With r2SCAN, we obtain for the (100) face of orthorhombic GaNiTb in Pnma, #62 (top layer half a layer of Tb, then Ga) an E<sub>vac</sub> − E<sub>F</sub> of 3.40 eV.

Calculations on a Si self-interstitial in monoclinic Ge<sub>2</sub>SiS<sub>4</sub> in P2<sub>1</sub>/c, #14 with r2SCAN+rVV10 with HSE06 band edges (remark: further charges may be stable) yield a trap level E<sub>t</sub> − E<sub>v</sub> (2+/0) of 1.49 eV, a trap depth E<sub>c</sub> − E<sub>t</sub> (2+/0) of 1.55 eV, a trap level E<sub>t</sub> − E<sub>v</sub> (0/2−) of 1.81 eV and a trap depth E<sub>c</sub> − E<sub>t</sub> (0/2−) of 1.23 eV.

Calculations on an O self-interstitial in hexagonal scandium oxysulfide (Sc<sub>2</sub>O<sub>2</sub>S) in P6<sub>3</sub>/mmc, #194 with HSE06 (remark: further charges may be stable) yield a trap level E<sub>t</sub> − E<sub>v</sub> (0/2−) of 1.55 eV and a trap depth E<sub>c</sub> − E<sub>t</sub> (0/2−) of 1.64 eV.

Calculations on the (0001) face of D019 GaTi<sub>3</sub> in P6<sub>3</sub>/mmc, #194 (top layer GaTi3, then GaTi3) with r2SCAN yield an E<sub>vac</sub> − E<sub>F</sub> of 4.24 eV.

Calculations on the (101) face of tetragonal Ti<sub>4</sub>Sr<sub>3</sub>BaO<sub>12</sub> in P4/mmm, #123 (top layer half a layer of BaO, then TiO<sub>2</sub>) with r2SCAN yield a γ<sub>surf</sub> of 1.23 J/m².

Calculations on a Sb self-interstitial in příbramite (copper antimony diselenide) in Pnma, #62 with r2SCAN+rVV10 with HSE06 band edges (remark: further charges may be stable) yield a trap level E<sub>t</sub> − E<sub>v</sub> (3+/+) of 0.49 eV and a trap depth E<sub>c</sub> − E<sub>t</sub> (3+/+) of 0.72 eV.

With r2SCAN, we obtain for the (10-10) face of hexagonal Al<sub>2</sub>PtHf<sub>6</sub> in P-62m, #189 (top layer Hf, then Al, Hf and Hf and, on the other side, top layer Hf<sub>2</sub>Pt, then Hf) an average surface energy of 2.04 J/m² and a mean tensile surface stress averaged over in-plane directions of 3.0 N/m.

Calculations on the (131) surface of Ca5CuO6 in C2/m (ending in Ca5CuO6 over Ca5CuO6) with r2SCAN yield a direction-averaged surface stress (tensile positive) of 2.1 N/m.

Calculations on the (011) face of orthorhombic ZnLa<sub>3</sub>O in Imma, #74 (top layer O, then La and, on the other side, top layer La, then Zn) with r2SCAN+rVV10 yield an average surface energy of 1.15 J/m² and a mean tensile surface stress averaged over in-plane directions of 1.0 N/m.

Calculations on a neutral Mg vacancy defect in triclinic magnesium pyroborate (2i site at (0.23, 0.21, 0.35), Mg-rich conditions) with r2SCAN yield an energy of formation of 9.85 eV.

Calculations on the (0001) face of rhombohedral arsenic (top layer As, then As) with r2SCAN+rVV10 yield a change in distance of the outermost As atoms from the slab midplane on relaxation of 0.02 angstrom.

Calculations on Nd substituting for K in tetragonal potassium periodate (KIO<sub>4</sub>) in I4<sub>1</sub>/a, #88 with r2SCAN with HSE06 band edges (remark: further charges may be stable) yield a number of unpaired non-4f electrons (q = +2) of 0.00 and a number of unpaired non-4f electrons (q = +1) of 1.

Calculations on Cr substituting for Bi in monoclinic BiBaBS<sub>4</sub> in C2/m, #12 with r2SCAN with HSE06 band edges yield a trap level E<sub>t</sub> − E<sub>v</sub> (3+/2+) of 0.71 eV, a trap depth E<sub>c</sub> − E<sub>t</sub> (3+/2+) of 2.07 eV, a trap level E<sub>t</sub> − E<sub>v</sub> (2+/0) of 1.04 eV, a trap depth E<sub>c</sub> − E<sub>t</sub> (2+/0) of 1.74 eV, a trap level E<sub>t</sub> − E<sub>v</sub> (0/−) of 1.66 eV and a trap depth E<sub>c</sub> − E<sub>t</sub> (0/−) of 1.13 eV.

Calculations on the (01-12) face of rhombohedral PdAg<sub>3</sub>F<sub>8</sub> in R-3m, #166 (top layer half a layer of Ag, then F) with r2SCAN yield a change in distance of the outermost Ag atoms from the slab midplane on relaxation of -0.23 angstrom.

With HSE06, we obtain for the (001) surface of MgCdSi2P4 in I-4 (ending in half a plane of P over CdSi, from the bulk band edges) an electron affinity χ of 4.14 eV.

Calculations on the (010) face of orthorhombic Sc<sub>7</sub>Te in Cmcm, #63 (top layer 2 Sc, then Sc<sub>2</sub>Te) with r2SCAN yield a γ<sub>surf</sub> of 1.23 J/m².

With HSE06, we obtain for Gd substituting for Ca in orthorhombic calcium thiogallate (CaGa<sub>2</sub>S<sub>4</sub>) in Fddd, #70 (site 8a: 0.12 0.12 0.12) (remark: 4f levels left out) a trap level E<sub>t</sub> − E<sub>v</sub> (+/0) of 3.41 eV, a trap depth E<sub>c</sub> − E<sub>t</sub> (+/0) of 0.54 eV, a trap level E<sub>t</sub> − E<sub>v</sub> (0/−) of 3.56 eV, a trap depth E<sub>c</sub> − E<sub>t</sub> (0/−) of 0.39 eV, a trap level E<sub>t</sub> − E<sub>v</sub> (−/3−) of 3.85 eV and a trap depth E<sub>c</sub> − E<sub>t</sub> (−/3−) of 0.10 eV.

With r2SCAN+rVV10, we obtain for a dilute Ru solute in rhombohedral Sb in R-3m (remark: it replaces Sb) a heat of solution with respect to the pure elemental solute of 1.16 eV, a dissolution enthalpy under solute-saturated conditions of 2.05 eV and a ΔV on adding the solute of -28.2 Å³ per solute atom.

With r2SCAN, we obtain for the (210) face of orthorhombic Ca<sub>2</sub>BN<sub>2</sub>F in Pnma, #62 (top layer N, then F, from the bulk band edges) an electron affinity χ of 1.05 eV.

With r2SCAN, we obtain for dilute N substituting for O in tetragonal SRO (SrRuO<sub>3</sub>) in I4/mcm, #140 (remark: with a chemical potential of -1.92 eV for the replaced atom) a heat of solution with respect to the pure elemental solute of 0.64 eV.

Calculations on the (11-20) face of rhombohedral FeMnBiSrO<sub>6</sub> in R3, #146 (top layer O, then O and O and, on the other side, top layer 2 O, then O) with r2SCAN+U yield an average surface energy of 1.28 J/m², an energy of filled surface states above the top of the valence band of 0.53 eV, a lowest empty surface level below the bottom of the conduction band of 0.14 eV and a mean tensile surface stress averaged over in-plane directions of 0.9 N/m.

With r2SCAN, we obtain for monoclinic Zr<sub>5</sub>N<sub>2</sub> in C2/c, #15 an enthalpy of formation of -1.17 eV atom⁻¹.

With r2SCAN with HSE06 band edges, we obtain for a B vacancy defect in orthorhombic calcium tetraborate (CaB<sub>4</sub>O<sub>7</sub>) in Pmn2<sub>1</sub>, #31 (at (0.25, 0.82, 0.02) on the 4b Wyckoff position) (remark: further charges may be stable) an emission linewidth at 300 K for electron capture by the -2 charge state of 0.91 eV.

Calculations on the (111) face of Heusler MnNi<sub>2</sub>Sb (top layer Ni, then Sb) with r2SCAN yield an E<sub>vac</sub> − E<sub>F</sub> of 4.16 eV.

Calculations on F substituting for O in tetragonal CaSrO<sub>2</sub> in I4<sub>1</sub>/amd, #141 (in the growth regime where the defect forms most readily) with r2SCAN with HSE06 band edges (remark: further charges may be stable) yield a formation energy with the Fermi level at midgap of -1.00 eV.

With r2SCAN+rVV10, we obtain for monoclinic Hg<sub>2</sub>KF<sub>6</sub> in C2/m, #12 an enthalpy of formation of -1.78 eV atom⁻¹.

With r2SCAN, we obtain for the (100) face of orthorhombic Fe<sub>2</sub>Ba<sub>2</sub>N<sub>3</sub> in Cmce, #64 (top layer half a layer of Ba, then Fe<sub>2</sub>N<sub>3</sub>) an E<sub>vac</sub> − E<sub>F</sub> of 1.74 eV.

With r2SCAN, we obtain for an isolated Co impurity in cubic Ir<sub>3</sub>La<sub>3</sub>O<sub>11</sub> in Pn-3, #201 (remark: it replaces Ir; with a chemical potential of -0.71 eV for the replaced atom) a heat of solution with respect to the pure elemental solute of -1.44 eV.

With r2SCAN+rVV10, we obtain for the (0001) surface of Ge4As2Te7 in R-3m (ending in Te over As, from the bulk band edges) an E<sub>vac</sub> − E<sub>VBM</sub> of 4.32 eV.

With r2SCAN+rVV10 with HSE06 band edges, we obtain for F substituting for O in triclinic C<sub>10</sub>H<sub>6</sub>N<sub>2</sub>O<sub>4</sub> in P-1, #2 (Wyckoff position 2i (0.29, 0.43, 0.92)) (remark: further charges may be stable) a no. of unpaired electrons for defect charge +1 of 0.00, a no. of unpaired electrons for defect charge 0 of 1 and a no. of unpaired electrons for defect charge -1 of 0.00.

Calculations on a F-on-O antisite in orthorhombic Mg<sub>2</sub>SeO<sub>3</sub>F<sub>2</sub> in Pnma, #62 (Wyckoff site 4c, atomic coordinates 0.16, 0.25, 0.1) with r2SCAN with HSE06 band edges yield a trap level E<sub>t</sub> − E<sub>v</sub> (+/0) of 2.53 eV, a trap depth E<sub>c</sub> − E<sub>t</sub> (+/0) of 4.28 eV, a trap level E<sub>t</sub> − E<sub>v</sub> (0/−) of 4.28 eV and a trap depth E<sub>c</sub> − E<sub>t</sub> (0/−) of 2.52 eV.

With r2SCAN, we obtain for K2SrP4O12 in I-4 an average volume per atom of 14.8 Å³/atom. In the lab, it shows a volume of 14.83 Å³/atom (diffraction).